Calculated properties

rock-salt PbSe (space group #225), (001) slab, 9.3 Å film / PBE0@PBE / conduction band minimum below the vacuum level: 3.25 eV [measured: PbSe (Fm-3m): electron affinity = 4.2 eV]
tetragonal MgO5Zn4 (space group #82) / HSE06@PBE / computed widest band gap in the vicinity of the Fermi level: 2.969 eV / computed energy gap between occupied and unoccupied states: 2.969 eV [measured: Mg0.2Zn0.8O (wurtzite, P63mc): band gap = 3.58 eV (film, 300 K, UV-Vis transmittance and reflectance)]
rutile O2Sn, (001) slab, 9.6 Å film / rigid-ion Morse (force field) / specific surface energy: 2.50 J/m^2
tetragonal GeO4Si (space group #82) / PBEsol / lattice parameter along the a axis: 4.991 Å / c-axis lattice parameter: 7.450 Å
monoclinic In4SSe2Te (space group #8), two-dimensional (2D) nanosheet, 2 layers / PBE+D4 / hole effective mass (harmonic mean over directions): 2.555 m_e
tetragonal AsMn2, (001) slab, 19.0 Å film / r2SCAN / magnetic moment: 2.06 Bohr magnetons per atom
FeNiZnSn (space group P4mm) / MACE-MPA-0 (machine-learned potential) (remark: doubtful: it relaxed to a cell whose proportions differ from the given one's by over 8%) / G_VRH: 32.22 GPa / Hill-averaged Young's modulus: 87.64 GPa / stiffness matrix element C11: 115.1 GPa / stiffness matrix element C12: 97.80 GPa / stiffness matrix element C13: 93.95 GPa / stiffness matrix element C33: 140.4 GPa
Pb2SeS (space group P4/mmm) / PET-OMat-S (machine-learned potential) / G_VRH: 24.49 GPa / Hill-averaged Young's modulus: 63.40 GPa / alloy formation enthalpy from the Fm-3m parent compounds PbS and PbSe: 13.27 meV per atom / Poisson's ratio from the Hill-averaged bulk and shear moduli: 0.294 / aggregate compressional wave velocity V_P: 3.320 km/s / transverse sound velocity v_t of the polycrystalline aggregate: 1.792 km/s
fcc Rh, (111) slab, 8.8 Å film / r2SCAN / D(E) averaged from about 0.2 eV below to about 0.2 eV above E_F: 1.556 states/eV per atom
orthorhombic P2Te3 (space group #62), (010) slab, 3.8 Å film / HSE06 / conduction band minimum below the vacuum level: 3.54 eV
orthorhombic BiISe (space group #62) / r2SCAN / computed direct band gap: 1.914 eV [measured: BiISe (Pnma): smallest direct gap = 1.39 eV (film, room-temperature photoluminescence peak)]
monoclinic O5TaV (space group #11) / PBE+D3(BJ) / E_form: -2.50 eV atom⁻¹
trigonal Fe2Ni9Pt (space group #164) / SevenNet-0 (machine-learned potential) / lowest zone-center optical phonon frequency (negative if imaginary): 82.90 cm^-1
rhombohedral C2HfZr (space group #166), P-on-C substitution (P_C), 1 in 14 / PBEsol / substitution energy E_sub: 0.12 eV
stishovite (SiO2) (space group P42/mnm), (100) surface, 6.3 Å film / RPBE / conduction band minimum below the vacuum level: 4.23 eV [measured: SiO2 (phase not stated): electron affinity = 0.9 eV]
Co2Pd, (001) slab, about 12 Å thick ({110} on the underlying cubic axes) / PBEsol / D(E) averaged from about 0.2 eV below to about 0.2 eV above E_F: 1.147 states/eV per atom / spin polarization near E_F: -74.46 % / max. atomic spin moment m_s: 1.968 μB